First-principles data

Calculations on a neutral V<sub>S</sub> center (3-fold site) in Mo<sub>6</sub>SnS<sub>8</sub> Chevrel phase (periodic cell with 30 atoms) with GGA-PBE (remark: doubtful: the average over energy may be far from the value at the Fermi level itself, and can even change the other way) yield a density of states within about 0.4 eV of the Fermi level of 0.499 states/eV per atom.
Calculations on ZrCuSi<sub>2</sub> (P4/nmm) ((001) biaxial strain ε<sub>∥</sub> = -1%, ordered-cell indexing) with r²SCAN yield a density of states within about 0.4 eV of the Fermi level of 0.319 states/eV per atom.
Calculations on CaCo2As2 (I4/mmm) with GGA-PBEsol yield a lattice constant a of 3.952 Å and a lattice constant c of 10.10 Å. Experiment gives it c = 10.273 Å (ThCr2Si2-type collapsed tetragonal, x-ray diffraction).
With PET-OMat-S (machine-learned potential), we obtain for ScAl<sub>2</sub>B<sub>5</sub>N<sub>8</sub> (Cm) a volume of 8.0 Å³ per atom.
Calculations on the (001) surface plane of galena (PbS) (Fm-3m) (17.7 Å thin film) with PW91 (remark: doubtful: it includes the strain energy of another functional's geometry) yield a surface energy of 0.19 J/m².
Calculations on InGaScN<sub>3</sub> (P2<sub>1</sub>) with PET-OMat-S+D3(BJ) (machine-learned potential) yield a volume of 13.7 Å³ per atom.
Calculations on the (11-20) surface of VNbN2 (P3m1) (9.3 Å film) with PET-OMat-S (machine-learned potential) yield a surface energy of 1.20 J/m².
Calculations on the W<sub>4</sub>Re (100) surface (C2/m) (6.5 Å thin film) with GGA-PBE yield a density of states within about 0.2 eV of the Fermi level of 1.133 states/eV per atom.
Calculations on the LuAl<sub>3</sub> (10-10) surface (P6<sub>3</sub>/mmc) (10.5 Å thin film) with DFT-LDA yield a work function of 3.74 eV.
Calculations on a Ti<sub>Y</sub> center in Y<sub>2</sub>O<sub>3</sub> (R-3c) (on 1 of 12 sublattice sites) with GGA-PBE yield a calculated widest gap near the Fermi level of 3.493 eV and a calculated gap between filled and empty levels of 0.243 eV. Measurements on undoped Y2O3 (Ia-3) find a band gap of 5.6 eV (approximate value).
With GGA-PBE, we obtain for a neutral O vacancy (site 7 of 8) in ZrTi3O8 (Pm) (24-atom cell) a mean outward shift of the defect site's first shell of neighbours of -0.035 Å and a largest shift of a host atom of 0.164 Å.
With PBE+D3(BJ), we obtain for Hf<sub>2</sub>TeSe<sub>3</sub> (P3m1) a volume of 25.2 Å³ per atom.
With PW91, we obtain for Ag (R-3m) a volume of 17.9 Å³ per atom. In experiments on Ag (Fm-3m), the volume is 16.87 Å³/atom (diffraction).
With DFT-LDA, we obtain for CsKPbO<sub>3</sub> (P2<sub>1</sub>/m) (remark: doubtful) a hole mass (harmonic mean over directions) of 2.777 m_e.
With GGA-PBEsol, we obtain for the RuNi (110) surface (P4/mmm) (9.1 Å thin film) a surface energy of 2.91 J/m².
Calculations on Si<sub>4</sub>GeC<sub>3</sub> (Cm) with GGA-PBE yield a density of states within about 0.4 eV of the Fermi level of 0.127 states/eV per atom.
Calculations on Hf<sub>3</sub>TiC<sub>2</sub>N<sub>2</sub> (R3m) with PET-OMAD-S (machine-learned potential) yield a shear modulus (Hill average) of 171.9 GPa, a Young's modulus (Hill average) of 417.4 GPa, an elastic constant C11 of 463.5 GPa, an elastic constant C12 of 121.5 GPa, an elastic constant C13 of 146.5 GPa and an elastic constant C33 of 435.1 GPa.
With GGA-PBEsol, we obtain for the InGaN<sub>2</sub> (11-20) surface (P3m1) (5.0 Å thin film) a calculated smallest direct gap of 0.619 eV. Measurements on In0.5Ga0.5N (alloy, wurtzite, P63mc) find a band gap of 1.75 eV (film, 295 K, optical absorption).
Calculations on a freestanding sheet of HfSnS<sub>2</sub>Se<sub>2</sub> (C2/m) (thickness of 2 layers) with DFT-LDA yield a density of states within about 0.2 eV of the Fermi level of 0.176 states/eV per atom.
With r²SCAN+D4, we obtain for the Ga<sub>2</sub>AlAs<sub>3</sub> (010) surface (Imm2) (18.1 Å thin film) a calculated smallest direct gap of 1.648 eV.
With DFT-LDA, we obtain for an I<sub>Se</sub> center in MoTaS<sub>3</sub>Se (P3m1) (on 1 of 4 sublattice sites) (remark: doubtful: it includes the strain energy of another functional's geometry) a substitution energy of 0.55 eV.
Calculations on SnF<sub>2</sub> (Fm-3m) with PET-MAD-S 1.6 (machine-learned potential) yield a volume of 16.3 Å³ per atom. Experiment gives SnF2 (P212121) a volume of 18.11 Å³/atom (diffraction).
Calculations on In2GaP2Sb (P3m1) with r²SCAN yield a calculated gap between filled and empty levels of 0.000 eV.
Calculations on the rhombohedral In<sub>2</sub>O<sub>3</sub> (10-11) surface (4.6 Å thin film) with HSE06@PBE yield a calculated band gap of 2.37 eV. As measured, bulk In2O3 (corundum type, R-3c) has a band gap of 3.0 eV (approximate).